Calculated properties

crystal & symmetry & system & method & remark & result & expt. \\
\hline
SrCuMnGe$_{2}$ & I-4m2, tetragonal & +1% [001] uniaxial strain & hybrid DFT (HSE06) & - & calculated E$_{gap}$ 0.00 eV & - \\
PbGeSeO$_{6}$ & P312, trigonal & - & hybrid DFT (HSE06) & - & enthalpy of formation -1.13 eV/atom & - \\
β-lithium orthophosphate & - & -3% strain along the [100] axis, no transverse cell relaxation & hybrid DFT (HSE06) & - & calculated direct gap E$_{g}$,dir 8.088 eV & unstrained Li3PO4 (Pnma): optical gap 8.16 eV (single crystal, 293 K, optical absorption edge at K = 100 cm-1) \\
TiCo6Si5 & Cmmm & - & HSEsol & - & net magnetization 0.50 Bohr magnetons per atom & - \\
RhLi$_{7}$ & Fm-3m, cubic & - & SG4 & - & volume 15.3 Å³ per atom & - \\
Au$_{2}$AsBi & I-42d, tetragonal & - & DFT (r2SCAN) & - & enthalpy of formation 0.12 eV/atom & - \\
TaAlN & P4/nmm, tetragonal & - & PET-OMat-S (machine-learned potential) & - & enthalpy of formation -0.61 eV/atom & - \\
KMg$_{4}$PAs$_{2}$ & P4/mmm, tetragonal & - & GLLB-SC & doubtful & CBM effective mass 0.40 mₑ & - \\
AlSe (aluminium monoselenide) & Fm-3m, cubic & using the InSe cell parameters & DFT (r2SCAN) & - & DOS near E$_{F}$ (about ±0.2 eV) 0.527 states/eV per atom; average Fermi velocity 7.509 10⁵ m/s & - \\
MnRuSi$_{2}$ & P2$_{1}$, monoclinic & - & PET-OMat-S (machine-learned potential) & - & shear modulus (VRH average) 99.85 GPa; Young's modulus E in the Hill approximation 249.6 GPa; Poisson's ratio (Hill) 0.250; longitudinal wave speed c$_{L}$ in a polycrystal 6.525 km s⁻¹; polycrystalline transverse sound velocity 3.767 km s⁻¹; Debye temperature from elastic constants 536.2 K & - \\
TaTi$_{5}$Co$_{2}$ & P-4m2, tetragonal & - & r2SCAN-L & doubtful: it includes the strain energy of another functional's geometry & enthalpy of formation -0.09 eV/atom & - \\
Sr2Ge3O8 & C2/m & - & GW (G₀W₀@HSE06) & - & calculated direct gap E$_{g}$,dir 5.971 eV & - \\